Computed values

Q: What does DFT (PBEsol) give for Al6N2P3As (P3m1)?
A: The volume is 17 Å³/atom.

Task: estimate the hybrid DFT (HSE06) result for Cs2InBiI6 (Fm-3m) (+3% biaxial strain in the (111) plane).
Answer: calculated smallest direct gap 1.158 eV, energy relative to the unstrained cell 3.652 meV/atom and mean in-plane stress, positive in tension 0.371 GPa

Task: estimate the mBEEF result for Ti<sub>8</sub>P<sub>2</sub>Sb<sub>5</sub>As (Fmm2).
Answer: density of states within about 0.4 eV of the Fermi level 0.698 states/eV per atom

Task: estimate the DFT (PBEsol) result for SrAu2SnSe4 (I222) (at 2 GPa).
Answer: volume 26 Å³/atom

Q: What does PET-OMAD-S (machine-learned potential) give for TiV<sub>4</sub>C<sub>5</sub> (R-3m)?
A: The volume is 9 Å³/atom.

Task: estimate the DFT (r2SCAN) result for NbAlLu<sub>2</sub>O<sub>7</sub> (Cm) ((001) biaxial strain, ε = -0.8%) (remark: doubtful).
Answer: hole mass (harmonic mean over directions) 3.098 m_e

Q: What does PET-OMat-S (machine-learned potential) give for CrTi5HfN7 (R3m)?
A: The elastic constant C44 is 169.3 GPa, the Poisson's ratio (Hill average) is 0.254, the longitudinal speed of sound in a polycrystal is 8.193 km/s, the transverse speed of sound in a polycrystal is 4.704 km/s and the elastic Debye temperature is 727.1 K.

Q: What does hybrid DFT (HSE06) give for Cs2BaF4 (I4/mmm) (on the lattice of Cs2SrF4)?
A: The calculated band gap is 7.3 eV.

Task: estimate the rVV10 result for C<sub>28</sub>H<sub>14</sub>O<sub>6</sub> (P2<sub>1</sub>/c) (at a pressure of 2 GPa) (remark: doubtful: the cell isn't fully relaxed).
Answer: calculated band gap 0.4 eV

Task: estimate the DFT (r2SCAN) result for FeHgO (C2/m) (spins alternating (010) planes) (remark: doubtful: the cells may differ in a second way, such as a distortion that only some of them made, so their differences needn't come from the stated change).
Answer: volume 18 Å³/atom

Task: estimate the evGW@r2SCAN result for scheelite-type rubidium perrhenate ((100) biaxial strain, ε = +1%).
Answer: calculated band gap 8.4 eV

Q: What does SevenNet-0 (machine-learned potential) give for GaW<sub>2</sub>C (P6<sub>3</sub>/mmc) (same cell size and shape as Cr<sub>2</sub>GaC)?
A: The elastic constant C44 is 152.3 GPa, the Poisson's ratio (Hill average) is 0.432, the longitudinal speed of sound in a polycrystal is 6.913 km/s, the transverse speed of sound in a polycrystal is 2.397 km/s and the elastic Debye temperature is 362.7 K.

Task: estimate the DFT (r2SCAN) result for Ag<sub>2</sub>SiO<sub>3</sub> (silver metasilicate) (P2<sub>1</sub>2<sub>1</sub>2<sub>1</sub>) ((001) biaxial strain, ε = +1.5%).
Answer: longest distance from Ag to its first shell of neighbours 2.934 Å and strain normal to the (001) plane -2.613 %

Q: What does DFT (r2SCAN) give for Ir<sub>3</sub>MoHf<sub>4</sub> (I4/mmm)?
A: The elastic constant C33 is 381.5 GPa, the elastic constant C44 is 83.06 GPa, the Poisson's ratio (Hill average) is 0.309, the longitudinal speed of sound in a polycrystal is 4.513 km/s, the transverse speed of sound in a polycrystal is 2.374 km/s and the elastic Debye temperature is 304.9 K.

Q: What does PET-OMat-S (machine-learned potential) give for AlTiLa<sub>2</sub>Se<sub>6</sub> (Fm-3m) (remark: without LO-TO splitting)?
A: The highest zone-center phonon frequency is 317 cm-1.

Q: What does vdW-DF-cx give for Ta<sub>2</sub>Sc<sub>2</sub>BC<sub>2</sub> (P1) (remark: doubtful: it includes the strain energy of another functional's geometry)?
A: The formation energy is -0.6 eV/atom.

Task: estimate the DFT (PBEsol) result for ZnSnPbTe<sub>3</sub> (Imm2).
Answer: formation energy -0.2 eV/atom

Task: estimate the DFT (PBEsol) result for Cu2C2N2SeS (Pm).
Answer: lattice constant a 5.929 Å, lattice constant b 3.865 Å, lattice constant c 6.710 Å, density 3.380 g/cm³, mean distance to the nearest neighbour 1.488 Å and β of the conventional cell 112.0 °

Q: What does LAK give for InRh<sub>2</sub>Mn (P4/mmm) ((001) biaxial strain, ε = +1%)?
A: The net magnetic moment is 1.2 μB/atom.

Task: estimate the hybrid DFT (HSE06) result for B-tantalum(V) oxide ((100) biaxial strain, ε = -1%).
Answer: lattice constant a 12.89 Å, lattice constant b 4.825 Å, lattice constant c 5.484 Å, density 8.854 g/cm³, mean distance to the nearest neighbour 1.891 Å and shortest distance from O to its first shell of neighbours 1.838 Å
Measurements on Ta2O5 (C2/c) find a = 12.785, b = 4.854, c = 5.528 Å (X-ray powder diffraction, on the paper's own axes). Measurements on unstrained Ta2O5 (α, tetragonal) find a density of 8.53 g/cm³ (X-ray).

Q: What does DFT (PBEsol) give for SnCoPt (C2/m) (remark: without LO-TO splitting)?
A: The highest zone-center phonon frequency is 222 cm-1.

Task: estimate the PET-MAD-S 1.6 (machine-learned potential) result for Zn<sub>2</sub>HgMg<sub>2</sub>Te<sub>5</sub> (I-4m2).
Answer: bulk modulus 40 GPa

Q: What does DFT (PBEsol) give for AlCoRu (Cmcm)?
A: The calculated band gap is 0.0 eV.

Task: estimate the TM result for PtRhTa<sub>2</sub> (Cmmm).
Answer: formation energy -0.6 eV/atom